Calculated properties

When CuNb3O8 (P21/c) is calculated with DFT (PBEsol), the bulk modulus is 144 GPa.
When the (001) BaNi2Si surface (Pmmn) is calculated with RPBE, the adsorption energy of H by RPBE is -0.226 eV, the adsorption energy of CO by RPBE is -1.37 eV and the adsorption energy of H less that of CO by RPBE is 1.14 eV.
When HgCd5O6 (C2/m) is calculated with hybrid DFT (HSE06), the complexity factor of the electrons in HSE06 is 1, the electron mass in HSE06, in the lightest direction is 0.15 mₑ, the electron mass in HSE06, in the heaviest direction is 0.16 mₑ, the assured complexity factor of the electrons in HSE06 is 1 and the assured density-of-states mass of the electrons in HSE06 is 0.15 mₑ.
We ran DFT (r2SCAN) on Ir5ZnGa4 (P4/mmm) and found that its formation energy is -0.44 eV per atom.
We ran the study of a defect (r2SCAN+rVV10, against HSE06's band edges, with one trapped carrier's self-interaction removed) on Cu substituting for Zn in ordered Mg0.8Zn0.2Se (R3m) and found that its defect's formation energy in mid-gap, under the growth that favours it is 0.22 eV.
When the (112) surface of D023 HfAl3 (I4/mmm) is calculated with DFT (r2SCAN), the surface energy is 1.68 J/m².
When the (112) MnCo3Ga4 surface (P4/mmm) is calculated with DFT (r2SCAN) (remark: on (112), N next to Ga and Mn, H to Co and Mn), the energy of NH3's fragments side by side in r2SCAN is -0.65 eV.
We ran DFT (r2SCAN) on La2Cu3In5 (Ibam) and found that its volume is 22.7 Å³ per atom.
As measured, NbH2 (Fm-3m) has a cohesive energy of 4.13 eV per atom. We ran DFT (r2SCAN) on δ-NbH2 and found that its density is 6.71 g/cm³, its energy above competing phases is -31 meV/atom, its cohesive energy is 3.97 eV/atom and its states at Fermi level is 0.31 per eV per atom.
When B2 MnRh is calculated with DFT (r2SCAN), the shear modulus is 64 GPa and the Young's modulus is 172 GPa.
When La18Mn8AgSb36 (C2) is calculated with DFT (r2SCAN), the volume is 29.5 Å³ per atom.
When Ag2Zn3F8 (C2/m) is calculated with DFT (r2SCAN), the calculated band gap is 2.05 eV.
We ran DFT (r2SCAN) on the (213) CaRhGe3 surface (I4mm) and found that its surface energy is 0.98 J/m².
We ran DFT (r2SCAN) on BaGa2As2 (P21/c) and found that its net magnetic moment is 0.00 μB per atom.
We ran DFT (r2SCAN) on the (10-10) surface of SrZnOS (P63mc) and found that its surface energy is 0.58 J/m².
In the lab, Zr5Al3 (phase not stated) shows a work function of 3 eV (1550 K, approximate). When the (211) Zr5Al3 surface (I4/mcm) is calculated with DFT (r2SCAN), the work function is 3.41 eV.
When ordered Cs2Hg0.875Cd0.125IBr3 (Cm) is calculated with HSEsol, the formation energy is -1.37 eV per atom.
We ran r2SCAN+rVV10 on CaLa4N4 (I4/m) and found that its elongation of the equilibrium shape is 1, its flatness of the equilibrium shape is 1.077, its share of the equilibrium shape on its main form of face is 32 %, its mean surface energy of the equilibrium shape is 0.85 J/m², its formation energy of a 5 nm particle is -1.243 eV per atom and its sphericity of the equilibrium shape is 0.93.
We ran r2SCAN0 on Sr5PbNb36O96 (C2) and found that its band gap by r2SCAN0 is 4.43 eV.
We ran r2SCAN+U+rVV10 on Ni5(TeO3)4Br2 (C2/c) and found that its net magnetic moment is 0.00 μB per atom.
We ran r2SCAN+rVV10 on MnGeI4 (C2/m) and found that its density is 5.09 g/cm³, its energy above competing phases is 1 meV/atom and its cohesive energy is 2.78 eV/atom.
When Mn5Si3 (P63/mcm) is measured, the ordered moment is 2.3 μB (for Mn, the largest of the sites' moments). When hexagonal Mn5Si3 is calculated with DFT (r2SCAN), the largest atomic moment is 3.26 μB, the magnetisation is 1.62 T, the size of the spin polarisation at Fermi level is 8 % and the lead of parallel spins over the best other order is 89 meV per magnetic atom.
When β-Ca3Al2N4 is calculated with a hybrid's calculation of manganese's light (HSE06 ΔSCF on r2SCAN+U's structure, scaled to measurement), the energy of Mn²⁺'s emission is 1.546 eV.
When interstitial Fe in c-Zr3N4 (I-43d) is calculated with r2SCAN, against HSE06's band edges, the defect's donor level, below the conduction-band bottom is 0.41 eV, the defect's acceptor level, above the valence-band top is 1.53 eV and the defect's deepest level, from the nearer band edge is 0.63 eV.
We ran r2SCAN+U on Li24CaMn3Cl32 (I4/mmm) and found that its shear modulus is 19 GPa and its Young's modulus is 48 GPa.
We ran DFT (r2SCAN) on the (111) Fe6AlGe surface (P4/mmm) and found that its surface energy is 2.07 J/m².
We ran the study of adsorption in HSE06 (starting from r2SCAN's structures) on the (10-1) Mg4ZrN4 surface (P-1) and found that its adsorption energy of S by HSE06 is -1.26 eV.
When the (001) Ta2Se surface (P4/nmm) is calculated with the study of adsorption in BEEF-vdW (on RPBE's structures), the spread of the adsorption energy of H over BEEF-vdW's ensemble is 0.09 eV.
When K8Ag8YBi7Cl40 (P-1) is calculated with HSEsol, the formation energy is -1.30 eV per atom.
We ran DFT (r2SCAN) on LiLaN (P4/nmm) and found that its formation energy is -1.02 eV per atom.
When LiCdVO4 (Cmcm) is calculated with hybrid DFT (HSE06), the calculated band gap is 4.46 eV.
When Lu15BiO16Se8 (Cm) is calculated with r2SCANh, the calculated band gap with spin-orbit coupling is 2.65 eV, the density is 9.42 g/cm³ and the energy above competing phases is 39 meV/atom.